- ZnInTlSiTe4 (space group I222), [100] axis strained uniaxially by +0.5%: hybrid DFT (HSE06) calculated bandgap energy 0.60 eV
- TiSrP2O8 (space group P-3): DFT (PBEsol) elastic constant C13 38.80 GPa, elastic constant C33 85.38 GPa, elastic constant C44 36.09 GPa, ν_VRH 0.209, polycrystalline P-wave velocity 4.958 km/s, polycrystalline shear wave velocity 3.008 km/s
- GaSb (space group Fm-3m): RPA@r2SCAN E_form 0.04 eV atom⁻¹; vs experiment: GaSb (F-43m): formation enthalpy = -43.9 kJ/mol (298 K)
- Cs2LuAgBr6 (space group Fm-3m): DFT (PBEsol) (remark: without LO-TO splitting) highest optical phonon frequency at Γ 187 cm^-1
- Ba2ZnO2ClBr (space group I4mm): DFT (r2SCAN) E_form -2.48 eV atom⁻¹
- Ga2IrLi (space group Fm-3m): DFT-LDA atomic volume 13.4 Å^3/atom; vs experiment: volume = 13.53 Å³/atom (diffraction)
- Al3InP2As2 (space group Amm2), [100] axis strained uniaxially by +2.4%: GFN1-xTB (tight binding) atomic volume 22.8 Å^3/atom
- NiAsS4 (space group C2/m): hybrid DFT (HSE06) mean density of states in a window of roughly ±0.2 eV centred on E_F 0.386 states/eV per atom
- InTeS (space group Cmcm): DFT (PBEsol) longest Te–X distance (X = first-shell neighbor) 2.970 angstrom
- YGe2NbO8 (space group I-4m2): DFT (PBEsol) E_form -2.38 eV atom⁻¹
- Ga4Ta2Sc (space group I4/mmm): DFT (r2SCAN) unit-cell edge length a 6.599 angstrom, c-axis lattice parameter 5.497 angstrom, crystallographic density D_x 9.513 g cm⁻³, mean distance to the closest neighbouring atom 2.684 angstrom
- Y2H2SeS3 (space group Pm): rVV10 incompressibility 30 GPa
- Ga2BP3 (space group Imm2): DFT (r2SCAN) hole effective mass m_h* harmonically averaged over directions 0.245 m_0
- AlIn2Sc (space group P4/mmm): hybrid DFT (HSE06) E_form -0.36 eV atom⁻¹
- NbPt2 (space group Immm): DFT (r2SCAN) mean density of states in a window of roughly ±0.4 eV centred on E_F 0.543 states/eV per atom
- Ti3WZr2 (space group R-3m): r2SCAN+rVV10+SOC calculated bandgap energy 0.00 eV
- Ruddlesden–Popper Ti3Sr4O10, under biaxial strain of -0.5% in the (001) plane: r2SCAN+D3(BJ) static dielectric constant ε_0 117.6; vs experiment: unstrained Ti3Sr4O10 (I4/mmm): static permittivity = 76 (ceramic, microwave frequency)
- B4 magnesium selenide, uniaxial ε_[1-100] = +2.25%, ε_⊥ = 0: DFT-LDA calculated bandgap energy 2.42 eV; vs experiment: unstrained MgSe (zinc blende, F-43m): band gap = 4.05 eV (300 K)
- NaAgF2 (space group P63/mmc): GW (G0W0@HSE06) calculated smallest valence-to-conduction band gap at the same k-point 5.524 eV
- Hf2CaSrO6 (space group Pmc2_1): HISS calculated bandgap energy 6.88 eV
- PbSrN2 (space group I-42d): mBEEF calculated bandgap energy 0.74 eV
- PbMgF6 (space group Fm-3m): hybrid DFT (HSE06) calculated bandgap energy 5.30 eV
- AlB2-type NbB2 (space group P6/mmm): DFT (r2SCAN) E_form -0.76 eV atom⁻¹; vs experiment: formation enthalpy = -181 kJ/mol (298 K, direct synthesis calorimetry)
- ZnHg4Se5 (space group R3m): PET-OMat-S (machine-learned potential) atomic volume 29.3 Å^3/atom
- TaSc3O (space group Pm-3m): DFT (PBEsol) mean density of states in a window of roughly ±0.4 eV centred on E_F 1.095 states/eV per atom, maximum zone-centre phonon frequency ω_max of the modelled cell 424.7 cm^-1
- Pd2PtIn3 (space group P-3m1): DFT (r2SCAN) (remark: doubtful: the k-mesh, or the interpolation on it, may be too coarse) unit-cell edge length a 4.613 angstrom, c-axis lattice parameter 5.722 angstrom
- NbSe2I2 (space group C2/m): HSE06+D3 calculated bandgap energy 1.83 eV
- MgNiY2 (space group P4/mmm), cell parameters taken from Y2NiZn: DFT (r2SCAN) (remark: doubtful) bulk resistivity at room temperature 24.8 uOhm cm
- NbScSr2O6 (space group R-3), cell parameters taken from Sr2ScBiO6: DFT (r2SCAN) mean distance to the closest neighbouring atom 2.146 angstrom, Nb-site bond length averaged over the 6 nearest neighbours 2.012 angstrom
- La2CaGeN (space group P4/mmm), cell parameters taken from CaLa2SnN: DFT (PBEsol) mean density of states in a window of roughly ±0.2 eV centred on E_F 0.483 states/eV per atom
- Ga2Al5P4Bi3 (space group R3m): DFT (r2SCAN) crystallographic density D_x 4.865 g cm⁻³, mean distance to the closest neighbouring atom 2.461 angstrom, unit-cell edge length a 4.122 angstrom, c-axis lattice parameter 71.34 angstrom, Bi-site bond length averaged over the 4 nearest neighbours 2.656 angstrom
- AlAuTe2 (space group I-42d): DFT (r2SCAN) hole effective mass m_h* harmonically averaged over directions 0.175 m_0